1. hexagonal BP (P$\bar{6}$m2): DFT (LDA) calculated smallest direct gap 0.661 eV [experiment: BP (F-43m): smallest direct gap = 4.25 eV (film, photo- and electroreflectance)]